At the optPBE-vdW level, the (100) surface of Hg3STe2 (Imm2) (11.2 Å film) shows a calculated direct band gap of 0.356 eV.
At the optB88-vdW level, a (110)-oriented IrPbNaH6 surface (F-43m, no. 216) (7.8 Å film) shows a calculated direct band gap of 1.984 eV.
At the HISS level, a (001)-oriented rubidium trichlorostannate surface (P21/m, no. 11) (7.8 Å film) shows a calculated direct band gap of 5.123 eV.
According to HISS, strontium tungsten oxide (P2/c, no. 13) has a calculated direct band gap of 5.760 eV.
At the HISS+SOC level, the (001) surface of Lu2Te3 (Fddd) (6.3 Å film) shows a calculated direct band gap of 2.001 eV.
At the HSE06 level, a (010)-oriented yttrium monoaluminate surface (Pmc21, no. 26) (11.3 Å film) shows a calculated direct band gap of 5.149 eV.
At the EV93 level, a (11-20)-oriented Zn2Hg2SeTe3 surface (P3m1, no. 156) (10.9 Å film) shows a calculated direct band gap of 1.093 eV.
According to HSEsol, Pb2CsCl5 (Immm, no. 71) has a calculated direct band gap of 4.424 eV.
According to HSEsol, a two-dimensional (2D) nanosheet of Sn2HfS3Se3 (R3, no. 146) (2 layers) has a calculated direct band gap of 1.495 eV.
At the HSE06@PBE level, a (100)-oriented ordered CdSe0.5Te0.5 surface (Pmn21, no. 31) (4.5 Å film) shows a calculated direct band gap of 2.662 eV.
According to HSE06, a (100)-oriented AgCs3F4 surface (Immm, no. 71) (4.0 Å film) has a calculated direct band gap of 3.683 eV.
At the LDA level, a (110)-oriented ordered Sn0.25Si0.25Ge0.5 surface (Imm2, no. 44) (11.8 Å film, hydrogen-capped) shows a calculated direct band gap of 1.046 eV.
According to BLYP, Mg2RuH6 (Fm-3m) has a calculated direct band gap of 3.225 eV.
According to r2SCAN+D3(BJ)-ATM, a (100)-oriented CdRb2F2Cl2 surface (I4/mmm, no. 139) (4.6 Å film) has a calculated direct band gap of 4.830 eV.
At the HSEsol level, ordered WS1.5Se0.5 (P21/m, no. 11) shows a calculated direct band gap of 1.899 eV.
According to HSE06, CuScSrTe3 (P21/m, no. 11) has a calculated direct band gap of 0.934 eV.
At the HSE06 level, a (010)-oriented ordered Sn0.25Si0.75 surface (Imm2, no. 44) (6.6 Å film, hydrogen-capped) shows a calculated direct band gap of 1.284 eV.
According to HSE06, Sr2Ca2SbBiO (I4mm, no. 107) has a calculated direct band gap of 1.532 eV and an orientationally averaged effective hole mass (harmonic average) of 0.261 m_0.
According to LDA, NaHgPS4 (I-4) has a calculated direct band gap of 2.565 eV.
At the HISS level, the (100) surface of SrS3 (Aea2) (10.1 Å film) shows a calculated direct band gap of 2.577 eV.
According to HSE06, a (11-20)-oriented Al2NP surface (R3m, no. 160) (6.9 Å film) has a calculated direct band gap of 2.241 eV.
According to HSE06+D3, a two-dimensional (2D) nanosheet of ordered In0.25Ga0.75Se (Cm, no. 8) (2 layers) has a calculated direct band gap of 2.262 eV.
At the HSE06 level, a (010)-oriented Zn2CdS3 surface (Cc, no. 9) (11.7 Å film) shows a calculated direct band gap of 3.098 eV.
At the HSE06 level, a (110)-oriented magnesium carbodiimide surface (I-42d, no. 122) (12.6 Å film) (remark: doubtful: the cells may differ in a second way, such as a distortion that only some of them made, so their differences needn't come from the stated change) shows a calculated direct band gap of 5.384 eV.
According to HISS+SOC, WTiO4 (P21) has a calculated direct band gap of 0.638 eV.
At the HSE06 level, a (100)-oriented La2MgSiO6 surface (I4/m, no. 87) (8.0 Å film) shows a calculated direct band gap of 5.464 eV.
At the HLE16 level, a slab model of the (001) surface of BiCuO3 (about 13 Å thick (on the ordered crystal's own axes), with Sb for the outermost Bi) shows a calculated direct band gap of 0.385 eV.
At the HISS level, a (010)-oriented ordered In0.25Al0.75P surface (Cm, no. 8) (7.9 Å film) shows a calculated direct band gap of 2.930 eV.
According to HSE06, a (11-20)-oriented wurtzite copper(I) hydride surface (8.5 Å film) has a calculated direct band gap of 2.000 eV.
At the r2SCAN+D3(BJ) level, a two-dimensional (2D) nanosheet of WSSe (Pnma, no. 62) (1 layer) shows a calculated direct band gap of 1.827 eV. Measurements on WSSe (alloy, P63/mmc) find an optical gap of 1.77 eV (1 layer, micro-photoluminescence peak).
At the HSE06 level, a (100)-oriented Al4GaAs4Sb surface (I-4m2, no. 119) (6.1 Å film) shows a calculated direct band gap of 0.950 eV.
At the WC level, a (100)-oriented MgBa2F6 surface (I4/mmm, no. 139) (8.0 Å film) (remark: doubtful) shows a calculated direct band gap of 6.895 eV.